{"compound": "NaLiCrO4", "space_group": "Cmcm", "system": "+6.75% shear strain between [001] and [100]", "method": "PBEsol", "remark": "doubtful", "average electron effective mass [mₑ]": 5.49}
{"compound": "Al2AsSb", "space_group": "P3m1", "method": "PET-OMat-S (machine-learned potential)", "minimum optical phonon frequency ω_min at the Γ point (imaginary modes negative) [cm^-1]": 35.22}
{"compound": "rock-salt indium(III) arsenide", "method": "PW91", "C44 [GPa]": 16.09, "Hill-averaged Poisson ratio": 0.313, "longitudinal wave velocity of the polycrystalline aggregate [km s⁻¹]": 3.845, "polycrystalline shear wave velocity [km s⁻¹]": 2.006, "elastic-constant Debye temperature T_D [K]": 231.5, "measured": "InAs (F-43m): Poisson's ratio = 0.282 (isotropic average of measured elastic constants), longitudinal speed of sound = 4.28 km/s, transverse speed of sound = 2.35 km/s; InAs (sphalerite, F-43m): Debye temperature = 249 K (0 K)"}
{"compound": "SiGe7", "space_group": "P3m1", "system": "-1.5% uniaxial strain along [0001]", "method": "GFN1-xTB (tight binding)", "average volume per atom [Å³ per atom]": 23.8}
{"compound": "InBi3Te3", "space_group": "R3m", "system": "+3% biaxial strain in the (0001) plane, other dimensions held", "method": "GFN1-xTB (tight binding)", "strain energy [meV per atom]": 10.30, "avg. in-plane stress (+ = tension) [GPa]": 1.534}
{"compound": "rock-salt lithium chloride", "system": "+3% biaxial strain parallel to (110)", "method": "GW (G₀W₀@PBEsol)", "theoretical band gap [eV]": 8.60, "measured": "unstrained LiCl (rock salt, Fm-3m): band gap = 9.4 eV (mostly low-temperature values)"}
{"compound": "α-magnesium orthosilicate", "system": "pressurized to 7.5 GPa", "method": "HSE06@PBE", "theoretical E_g (direct) [eV]": 7.089, "measured": "Mg2SiO4 (forsterite, Pnma) at ambient pressure: optical gap = 7.5 eV (single crystal, onset of absorption, possibly excitonic, band gap may be higher, optical transmission)"}
{"compound": "alpha-sodium disulfide", "system": "biaxially strained by +2.4% in the (0001) plane, cell otherwise fixed", "method": "PBEsol", "average electron effective mass [mₑ]": 0.37}
{"compound": "Mg₄ZnO₅", "space_group": "I4/m", "system": "+2% biaxial strain parallel to (001)", "method": "rigid-ion Morse (force field)", "average volume per atom [Å³ per atom]": 9.7}
{"compound": "ZrWTe₈", "space_group": "P422", "system": "+1% biaxial strain parallel to (110)", "method": "PET-MAD-S 1.6 (machine-learned potential)", "strain energy [meV per atom]": 1.414, "avg. in-plane stress (+ = tension) [GPa]": 0.700}
{"compound": "ScYN2", "space_group": "P4/mmm", "system": "on the lattice of ScInN2", "method": "r2SCAN", "C33 [GPa]": 509.3, "C44 [GPa]": 153.6}
{"compound": "IrRh", "space_group": "P4/mmm", "system": "-0.75% biaxial strain in the (001) plane", "method": "vdW-DF-cx", "D(E) averaged from about 0.2 eV below to about 0.2 eV above E_F [states/eV per atom]": 1.101, "average Fermi velocity [10⁵ m/s]": 6.194, "strain energy [meV per atom]": 2.989, "avg. in-plane stress (+ = tension) [GPa]": -4.736}
{"compound": "zinc-blende AlP", "space_group": "F-43m", "system": "-1% biaxial strain in the (110) plane", "method": "PBEsol", "static k value": 10.5, "measured": "unstrained AlP (F-43m): static permittivity = 9.8 (compilation)"}
{"compound": "CdSnSe2", "space_group": "P4/nmm", "method": "rev-vdW-DF2", "ρ [g/cm³]": 4.900, "average nearest-neighbour interatomic distance [angstrom]": 2.791, "a [angstrom]": 5.223, "lattice parameter c [angstrom]": 9.664, "average of the 4 shortest interatomic distances from the Se site [angstrom]": 2.791}
{"compound": "KEuPd₅Cu₅", "space_group": "Cmm2", "system": "+0.75% biaxial strain parallel to (001)", "method": "PBEsol", "average volume per atom [Å³ per atom]": 16.7}
{"compound": "Ba3Hf3Al2", "space_group": "P-4m2", "system": "at 1.5 GPa", "method": "PBEsol", "average volume per atom [Å³ per atom]": 26.8}